First-principles data

## Zn2STe [P3m1], -2.25% biaxial strain in the (11-20) plane, other dimensions held
PET-OMat-S (machine-learned potential) results
strain energy: 9.704 meV/atom
mean in-plane stress σ∥ (positive = tensile): -2.942 GPa

## SrZrPt4 [F-43m]
PET-OMat-S (machine-learned potential) results
remark: without LO-TO splitting
maximum zone-center phonon frequency (no LO-TO splitting): 222 cm⁻¹

## Al7InN4P4 [Cm], +3% biaxial strain in the (010) plane
PET-MAD-S 1.6 (machine-learned potential) results
strain energy: 21.15 meV/atom
mean in-plane stress σ∥ (positive = tensile): 7.150 GPa

## GaAl₂Sb₃ [Imm2], uniaxial strain ε = +2.25% along [010]
PBEsol results
remark: doubtful
average high-frequency dielectric constant: 14.31
static refractive index n(0) averaged over directions: 3.783

## Bi4Sb2STe8 [C2/m]
r2SCAN+rVV10 results
formation energy: -0.2 eV atom⁻¹

## ordered Zr₀.₅Ti₀.₅O₂ [P4̄m2], external pressure of 6 GPa
PBEsol results
atomic volume: 10 A^3/atom

## ordered Mg₀.₄Zn₀.₆O [I4̄m2]
vdW-DF-cx results
formation energy: -2.2 eV atom⁻¹

## ReO₃ [P6₃22], -3% (0001) biaxial strain
PBEsol results
a-axis lattice constant: 4.702 Å
c lattice constant: 4.545 Å
density ρ: 8.939 g/cm3
mean NN distance: 1.877 Å
shortest center-to-vertex distance in the Re coordination polyhedron: 1.877 Å
maximum first-shell Re–neighbour separation r_max: 1.877 Å
lab value: unstrained ReO3 (D0_9, Pm-3m): density 7.38 g/cm³; unstrained ReO3 (P6322): a = 4.848, c = 4.48 Å

## ordered Sn₀.₅Si₀.₅O₂ [C2]
PBEsol results
shortest center-to-vertex distance in the Sn coordination polyhedron: 1.917 Å
maximum first-shell Sn–neighbour separation r_max: 1.945 Å

## ordered Ga₂.₅Al₀.₅NP₂ [Cm], -3% [010] uniaxial strain, lateral dimensions fixed
HSE06@PBE results
calculated energy gap: 1.0 eV

## wurtzite LiI
PBE results
calculated smallest valence-to-conduction band gap at the same k-point: 4.212 eV
lab value: LiI (P63mc): optical gap 6.12 eV (film, exciton spectrum)

## h-BN [P63/mmc], -2.4% uniaxial strain along [11-20]
rev-vdW-DF2 results
mean transverse strain ε_trans: 0.188 %

## KLaSn2O6 [P4/mmm], +2.4% biaxial strain in the (001) plane
mBJ results
calculated energy gap: 2.4 eV

## WC-type HfS [P-6m2]
PBE results
remark: doubtful
density of electronic states g(E) within roughly 0.2 eV on either side of the Fermi level: 0.066 states/eV per atom

## ordered Ge₁.₅Si₁.₅N₄ [C2], -3% (001) biaxial strain
r2SCAN+D3(BJ) results
calculated energy gap: 3.7 eV

## ordered Bi₂S₁.₅Te₁.₅, free-standing 2D crystal
PBE+D3(BJ) results
electron affinity: 5.0 eV